Computed values

Within PBE, Ni2CuSn (Fm-3m) is found to have an electronic density of states at the Fermi level N(E_F) of 0.566 states/eV per atom and a mean Fermi speed of 6.077 10⁵ m/s.
Within LDA, ordered Ga0.5Sc0.5N (P-3m1) (remark: doubtful: it includes the strain energy of another functional's geometry) is found to have a configurational energy (P3m1 ordering taken as zero) of -3.634 meV/atom.
lithium bismuthate (LiBiO3) (P21/c) was studied in HSE06, where its calculated band gap E_g equals 1.93 eV. As measured, LiBiO3 (Pccn) has an optical gap of 1.63 eV (diffuse reflectance).
PbPtSeTe (P4/mmm) was studied in LDA, where its DOS within ~0.2 eV of E_F equals 0.441 states/eV per atom and its mean Fermi speed equals 9.123 10⁵ m/s.
TaPb2FeO6 (Fm-3m) (-3% [001] uniaxial strain) was studied in PBE (remark: not the ground state), where its crystal density equals 9.500 g/cc, its mean nearest-neighbor separation equals 2.149 Å, its minimum first-shell distance around O equals 1.944 Å, its maximum first-shell O–neighbour separation r_max equals 2.075 Å and its mean ε_trans equals 1.099 %.
Within r²SCAN, MoNb3Ta2C6 (P3m1) (biaxially strained by -1% in the (11-20) plane) is found to have a DOS within ~0.4 eV of E_F of 0.349 states/eV per atom.
ordered In0.5Ga0.5N (P3m1) was studied in HSE06, where its calculated smallest direct gap equals 1.261 eV. Measurements on In0.5Ga0.5N (alloy, wurtzite, P63mc) find a band gap of 1.75 eV (film, 295 K, optical absorption).
Mg3SeTe2 (P3m1) was studied in PET-OMAD-S+D3(BJ) (machine-learned potential), where its cell volume per atom equals 29.6 Å3/atom.
Within EAM (force field), Ni6CoPd (R-3m) is found to have a cell volume per atom of 11.7 Å3/atom.
α-cristobalite-like carbon dioxide (P41212) (under an applied pressure of 4 GPa) was studied in PBEsol, where its cell volume per atom equals 7.4 Å3/atom. Measurements on CO2 (Pa-3) at ambient pressure find a volume of 14.82 Å³/atom (150 K, diffraction).
Within PBEsol, silver copper selenide (AgCuSe) (Cmcm) (shear strain of +5.4% between the [001] and [100] directions) is found to have a strain-induced change in total energy of 2.464 meV/atom and a shear stress of 0.777 GPa.
Within WC, NiPtSi2 (P4mm) is found to have a DOS within ~0.2 eV of E_F of 0.249 states/eV per atom and a mean Fermi speed of 5.772 10⁵ m/s.
AlCrF5 (Immm) was studied in PBEsol, where its cell volume per atom equals 11.9 Å3/atom.
GaY2N3 (P3m1) was studied in PBEsol, where its cell volume per atom equals 15.7 Å3/atom.
Hg3S2Se (I-4m2) (at the lattice parameters of Cd3S2Se) was studied in PBEsol, where its compression modulus equals 65 GPa.
Within PET-OMat-S (machine-learned potential), HgAs2O6 (P-31m) is found to have a cell volume per atom of 12.1 Å3/atom. In the lab, it shows a volume of 11.28 Å³/atom (293 K, diffraction).